First-principles data

Calculations on InAlGa₂As₂Sb₂ (space group Pm) with WC yield a calculated electronic band gap of 0.0 eV.
Calculations on Mg$_3$In$_3$Si$_2$ (space group Pm) (-2.4% equibiaxial strain in (001)) with DFT-PBE yield a calculated electronic band gap of 0.0 eV.
Calculations on AgAu$_3$C$_8$ (space group Amm2) (with the lattice vectors of AgAu$_3$O$_8$) with rev-vdW-DF2 yield a calculated electronic band gap of 0.0 eV.
Calculations on RuCu (space group R-3m) with DFT-PBEsol yield a calculated electronic band gap of 0.0 eV.
With DFT (LDA), we obtain for Sn2Ge3SSe4 (space group Cm) (-1% biaxial strain in the (001) plane) (remark: doubtful: the gap is so narrow that the bands may be crossed or inverted) a calculated electronic band gap of 0.0 eV.
With LAK, we obtain for GeTiCSn (space group Pmm2) a calculated electronic band gap of 0.0 eV.
With DFT-PBE, we obtain for Pt$_2$Hg$_2$O$_7$ (space group Fd-3m) (uniaxial [001] strain of +2%, laterally clamped) a calculated electronic band gap of 0.0 eV.
Calculations on VMoN$_2$ (space group P6$_3$/mmc) (+1.6% equibiaxial strain in (0001)) with LAK yield a calculated electronic band gap of 0.0 eV.
Calculations on InScO$_3$ (space group R32) with HSEsol yield a calculated electronic band gap of 4.4 eV.
Calculations on KSbSe$_2$ (space group P2/c) ([001] axis strained uniaxially by +1.5%) with HSE06@PBE yield a calculated electronic band gap of 1.8 eV.
Calculations on InAlP2 (space group R3m) (on the lattice of GaAlP2) with DFT-PBEsol yield a calculated electronic band gap of 1.0 eV. In the lab, Al0.5In0.5P (alloy, F-43m) shows a smallest direct gap of 2.69 eV (film, 5 K).
With DFT (LDA), we obtain for ZrIr$_4$Ga (space group F-43m) a calculated electronic band gap of 0.0 eV.
With rev-vdW-DF2, we obtain for MoSTe (space group R3m) ((0001) plane strained biaxially by -2.4%, remaining dimensions unchanged) a calculated electronic band gap of 0.5 eV.
Calculations on MgCdGa$_4$O$_8$ (space group F-43m) (-1% equibiaxial strain in (001)) with DFT-PBEsol yield a calculated electronic band gap of 2.1 eV.
With r2SCAN+rVV10, we obtain for WMo$_6$ (space group Fmmm) ((001) plane strained biaxially by +2.25%, remaining dimensions unchanged) a calculated electronic band gap of 0.0 eV.
Calculations on antifluorite rubidium sulphide (at a pressure of 6 GPa) with AM05 yield a calculated electronic band gap of 2.6 eV.
With GW (G₀W₀@PBEsol), we obtain for 2H-tungsten diselenide a calculated electronic band gap of 1.2 eV. When WSe2 (P63/mmc) is measured, the band gap is 1.2 eV (2H).
Calculations on Hf$_2$SnSiO$_8$ (space group I-4m2) (+1% equibiaxial strain in (001)) with PBE0@PBE yield a calculated electronic band gap of 6.1 eV.
Calculations on SnGe$_3$Si$_2$N$_8$ (space group Pm) (+4.5% shear deformation between [001] and [010]) with HSE06@PBE yield a calculated electronic band gap of 3.4 eV.
Calculations on Ba$_2$ZrTiO$_6$ (space group P4/mmm) with GLLB-SC yield a calculated electronic band gap of 3.9 eV. Experiment gives Ba2ZrTiO6 (alloy, Pm-3m) a band gap of 3.3 eV (diffuse reflectance).
Calculations on YSc$_2$AlN$_4$ (space group C2) ((100) plane strained biaxially by +1.5%, remaining dimensions unchanged) with DFT (LDA) yield a calculated electronic band gap of 0.3 eV.
Calculations on ordered W$_{0.5}$Mo$_{0.5}$O$_3$ (space group P2$_1$) ([100] axis strained uniaxially by +2.25%) with HSE06@PBE (remark: doubtful: the cells may differ in a second way, such as a distortion that only some of them made, so their differences needn't come from the stated change) yield a calculated electronic band gap of 3.0 eV.
With DFT-PBEsol, we obtain for TiIn (space group P4/mmm) ([100] axis strained uniaxially by +0.75%) a calculated electronic band gap of 0.0 eV.
Calculations on ordered Sn$_{0.5}$Si$_{0.5}$C (space group P-4m2) (+0.5% equibiaxial strain in (100)) with WC yield a calculated electronic band gap of 1.0 eV.